We ran r2SCAN0 on Na5Zr2F13 in C2/m and found that its volume is 13 Å³ per atom. Measurements on it find a volume of 13.34 Å³/atom (diffraction).

We ran r2SCAN on zirconium aluminum carbide (Zr2Al3C4) in P3m1 and found that its energy of formation is -0.6 eV per atom.

When barium palladium germanide (BaPd4Ge4) in P4/mbm is calculated with r2SCAN, the volume is 20 Å³ per atom.

When intermetallic YMnZn in P63/mmc is calculated with r2SCAN, the largest atomic moment is 4.06 μB, the magnetisation is 0.73 T, the size of the spin polarisation at Fermi level is 44 % and the lead of parallel spins over the best other order is 91.5 meV per magnetic atom.

We ran r2SCAN on ruthenium iridium fluoride (RuIrF6) in R-3 and found that its volume is 12 Å³ per atom.

We ran r2SCAN+U on rubidium cobalt oxide (RbCoO2) in C2 and found that its largest atomic moment is 2.72 μB, its magnetisation is 0.00 T and its lead of parallel spins over the best other order is -269 meV per magnetic atom.

When KBePO4 in Pna21 is calculated with GW (G0W0 from r2SCAN), the calculated band gap is 8.9 eV.

When rutile TiO2 in P42/mnm (no spin) is calculated with PBE, the energy of formation is -3.0 eV per atom. As measured, TiO2 (rutile, P42/mnm) has a formation enthalpy of -944 kJ/mol, or -3.261 eV/atom (298 K).

We ran r2SCAN+rVV10 on Ag3AsS4 (silver tetrathioarsenate) in Pmn21 and found that its volume is 22 Å³ per atom. Experimentally, Ag3AsS4 (Pmn21) has a volume of 22.33 Å³/atom (diffraction).

When CrTe2 in Fd-3m is calculated with r2SCAN, the largest atomic moment is 3.03 μB, the magnetisation is 0.38 T, the size of the spin polarisation at Fermi level is 26 % and the lead of parallel spins over the best other order is 31 meV per magnetic atom. In experiments on CrTe2 (P-3m1), the saturation moment per atom is 0.5667 μB.

We ran r2SCAN on AlPO4·H2O in P1 and found that its energy of formation is -2.2 eV per atom.

When scandium niobium sulfide (ScNbS2) in P63/mmc (spin-unpolarized) is calculated with r2SCAN, the energy of formation is -1.3 eV per atom.

We ran r2SCAN on cesium manganese sulfide (Cs4MnS4) in P2/m and found that its net moment is 0.0 μB per atom.

We ran r2SCAN+rVV10 on Ba2InO3Cl in P4/nmm and found that its energy of formation is -2.7 eV per atom.

We ran r2SCAN on spinel mercury chromite and found that its energy of formation is -1.8 eV per atom.

When potassium silver vanadium oxide (K2Ag2V2O7) in C2/m is calculated with r2SCAN+U, the net moment is 0.0 μB per atom.

We ran r2SCAN on LuTa2VB8 in P6/mmm and found that its bulk modulus is 271 GPa.

We ran r2SCAN+D4 on F4 O2 P2 in P-1 and found that its calculated least direct gap is 5.90 eV.

When barium magnesium silicide (BaMgSi) in P63/mmc is calculated with HSE06, the calculated least direct gap is 0.43 eV.

We ran G0W0 with the Bethe-Salpeter equation (from r2SCAN) on cesium lithium tin oxide (Cs2Li2SnO4) in P-1 and found that its calculated optical gap by G0W0 and the Bethe-Salpeter equation is 4.38 eV, its energy of the lowest direct exciton by G0W0 and the Bethe-Salpeter equation is 4.40 eV and its calculated binding energy of the exciton that the optical gap counts is 0.93 eV.

When Cl1 Dy1 S1 in P21/c is calculated with PBE, the energy of formation is -2.2 eV per atom.

When CsTi2AsTe2 in P4/mmm is calculated with r2SCAN (remark: the magnetic order is undecided), the largest atomic moment is 0.79 μB, the magnetisation is 0.12 T, the size of the spin polarisation at Fermi level is 79 % and the lead of parallel spins over the best other order is 0.0 meV per magnetic atom.

We ran r2SCAN on intermetallic ScMgTl in Cmmm and found that its shear modulus is 27 GPa and its Young's modulus is 70 GPa.

We ran DD-RSH-CAM with spin-orbit coupling on Rb2NaLuBr6 in I4/m and found that its calculated excess of the least direct gap over the band gap by DD-RSH-CAM is 0.00 eV.